Calculated properties

| Compound | Space group | Case | Theory | Remark | Result | experiment |
|---|---|---|---|---|---|---|
| Zn<sub>2</sub>TeO<sub>5</sub> | C2/c | - | HSE06+D3 | - | net magnetization 0.0 μ_B/atom | - |
| Hf2CBi | P63/mmc | (0001) surface | DFT-r2SCAN | on the Hf side of (0001), next to Hf | r2SCAN dissociative adsorption energy of H<sub>2</sub>O (adjacent fragments) -4.41 eV | - |
| Hf4Co2Cd5 | P2/m | interstitial Ni | DFT-r2SCAN | - | Ni binding energy (one added atom) -0.10 eV; effective volume of one added nickel atom 6.6 Å3; change in total cell magnetisation on addition of one nickel atom 0.00 μ_B | - |
| Ca<sub>4</sub>ZrTi<sub>3</sub>Ge<sub>4</sub>O<sub>20</sub> | P-1 | - | DFT-r2SCAN | - | net magnetization 0.0 μ_B/atom | - |
| Ba<sub>2</sub>Si<sub>5</sub>N<sub>8</sub> | Pmn2<sub>1</sub> | gap: HSE06, wavelength: 589, thickness: 500 | DFT-r2SCAN | - | calculated Kane energy at the minimum direct band gap 0.03 eV | - |
| intermetallic LaSn<sub>5</sub> | P4/mmm | - | r²SCAN+rVV10 | - | ΔE<sub>f</sub> -0.3 eV/atom | - |
| tantalum nickel boride (Ta<sub>4</sub>NiB) | P4/mcc | (221) face, non-spin-polarized | DFT-r2SCAN | perhaps lowered by a distortion | surface energy per unit area 3.1 J/m2 | - |
| bismuth titanium tungsten oxide (Bi<sub>6</sub>Ti<sub>3</sub>WO<sub>18</sub>) | P1 | - | DFT-r2SCAN | - | self-trapped electron level depth 0.94 eV; self-trapping energy E<sub>ST</sub> for electrons 0.28 eV; depth of the small electron polaron state localised on titanium 0.00 eV | - |
| intermetallic Tm<sub>3</sub>Mg<sub>2</sub>Al | Cmmm | (001) face | DFT-r2SCAN | - | surface energy per unit area 1.2 J/m2 | - |
| MgMnO3 | R-3 | element: O, face: (0 0 1) | r²SCAN+U | - | energy to create one oxygen vacancy on a crystal facet 3.10 eV | - |
| Ni<sub>5</sub>ZrO<sub>4</sub>(BO<sub>3</sub>)<sub>2</sub> | Pnma | - | r²SCAN+U | - | modulus of elasticity in shear 78 GPa; E-modulus 205 GPa | - |
| barium gallium nitride (Ba<sub>19</sub>Ga<sub>9</sub>N<sub>9</sub>) | C2/m | - | DFT-HSE06 | - | calculated E<sub>g</sub> 0.0 eV | - |
| lanthanum cobalt germanide (LaCoGe<sub>3</sub>) | I4mm | - | r²SCAN+rVV10 | - | atomic volume 18 Å^3/atom | volume 18.67 Å³/atom (diffraction) |
| hafnium tantalum silicide (HfTa<sub>2</sub>Si<sub>6</sub>) | C222 | (201) face | DFT-r2SCAN | - | work function 4.3 eV | - |
| intermetallic SrPd<sub>2</sub>Zn<sub>3</sub> | P6/mmm | neutral vacant zinc site, zinc-rich environment | DFT-r2SCAN | - | formation energy E<sub>f</sub> 1.2 eV | - |
| lanthanum bismuth sulfide (La<sub>3</sub>BiS<sub>6</sub>) | P2<sub>1</sub>/m | - | DFT-r2SCAN | - | ΔE<sub>f</sub> -2.0 eV/atom | - |
| BiO(NO<sub>3</sub>) (bismuthyl nitrate) | Aem2 | (100) face | DFT-r2SCAN | - | surface energy per unit area 0.0 J/m2 | - |
| LiIn<sub>2</sub>PSe<sub>2</sub> | I-4m2 | - | r²SCAN+rVV10 | - | ΔE<sub>f</sub> -0.8 eV/atom | - |
| tungsten aluminum silicide (WAlSi) | P3<sub>2</sub>12 | (11-20) face | DFT-r2SCAN | - | surface energy per unit area 2.4 J/m2 | - |
| zinc gallium aluminum selenide (ZnGaAlSe<sub>4</sub>) | I-4 | - | DFT-r2SCAN | - | calculated E<sub>g</sub> 2.3 eV | - |
| orthorhombic ZnGeN2 | Pna21 | - | DFT-r2SCAN | - | D<sub>calc</sub> 6.05 g cm⁻³; energy above the convex hull of competing phases -231 meV/atom; cohesive energy (E<sub>coh</sub>) 4.04 eV/atom | - |
| magnesium mercury rhodium sulfide (Mg<sub>8</sub>Hg<sub>3</sub>RhS<sub>12</sub>) | P1 | (010) face | DFT-r2SCAN | - | surface energy per unit area 0.7 J/m2 | - |
| cerium osmium rhodium boride (CeOs<sub>2</sub>RhB<sub>2</sub>) | Cmmm | - | DFT-r2SCAN | the magnetic order is undecided | net magnetization 0.1 μ_B/atom | - |
| Ni<sub>47</sub>Ge<sub>16</sub>As | I4/mmm | - | DFT-r2SCAN | - | ΔE<sub>f</sub> -0.2 eV/atom | - |
| Ge4Se9 | Pca21 | - | an optimally tuned hybrid (PBE-based) | - | short-range HFX fraction α<sub>SR</sub> (tuned) 33.9 %; ⟨r²⟩ − ⟨r⟩² of the Wannier function used for tuning 2.17 Å² | - |
| zirconium indium nitride (Zr<sub>7</sub>In<sub>3</sub>N<sub>2</sub>) | Cmmm | - | DFT-r2SCAN | - | D<sub>calc</sub> 7.33 g cm⁻³; energy above the convex hull of competing phases 72 meV/atom; cohesive energy (E<sub>coh</sub>) 5.60 eV/atom; DOS at E<sub>F</sub> 0.52 per eV per atom | - |
| intermetallic Ta<sub>3</sub>Al | Cmcm | (110) face | DFT-r2SCAN | - | H adsorption energy (r2SCAN) -0.88 eV | - |
| Ag<sub>16</sub>Be<sub>7</sub>PdGe<sub>8</sub>S<sub>32</sub> | C2 | - | DFT-r2SCAN | - | atomic volume 20 Å^3/atom | - |
| potassium telluride (K<sub>2</sub>Te<sub>5</sub>) | C2/m | - | DFT-HSE06 | - | calculated E<sub>g</sub> 0.7 eV | - |
| intermetallic MnFe<sub>5</sub>Ga<sub>4</sub> | Pmmm | - | DFT-r2SCAN | - | maximum on-site magnetic moment 3.54 μ_B; net magnetization 0.00 T; Fermi-level spin polarization magnitude 0.00 %; energy of the lowest non-ferromagnetic order relative to the ferromagnetic state -60 meV per magnetic atom | - |
| silver bismuth oxide (Ag<sub>4</sub>Bi<sub>2</sub>O<sub>5</sub>) | Pnna | - | G0W0 with spin-orbit coupling | - | calculated E<sub>g</sub> 2.7 eV | - |
| palladium indium antimonide (PdInSb) | F-43m | neutral vacant antimony site | DFT-r2SCAN | - | M<sub>tot</sub>(with vacancy) − M<sub>tot</sub>(pristine) 0.00 μ_B | - |